DFT results

DFT (r2SCAN) run on Zn4S3Te in P3m1 finished: computed electronic band gap = 0.7 eV
PBE+D3(BJ) run on W3MoS8 in P-6m2, -4.5% biaxial strain in the (0001) plane, other dimensions held finished: computed electronic band gap = 0.8 eV [expt.: Mo0.25W0.75S2 (alloy, P63/mmc): band gap = 2.27 eV (1 layer, 300 K, scanning tunnelling spectroscopy)]
HSE06@PBE run on SiO2 in P6_222, #180, -1.2% [1-100] uniaxial strain finished: computed electronic band gap = 7.4 eV [expt.: unstrained SiO2 (phase not stated): band gap = 9.0 eV (300 K)]
HSE06@PBE run on cubic perovskite CaHfO3 in Pm-3m, #221 finished: computed electronic band gap = 5.3 eV
GW (G₀W₀@PBE) run on MgGeSSe in R3m, #160 finished: computed electronic band gap = 1.3 eV
GW (G₀W₀@PBEsol) run on PbSi5C6 in P3m1, #156 finished: computed electronic band gap = 0.9 eV
HSEsol run on TiO2-II finished: computed electronic band gap = 4.1 eV [expt.: TiO2 (Pbcn): band gap = 3.18 eV (powder, nanostructure, valence-loss EELS and UV-VIS diffuse reflectance)]
r²SCAN+rVV10 run on HfW2TiO8 in Cmmm, #65 finished: computed electronic band gap = 0.0 eV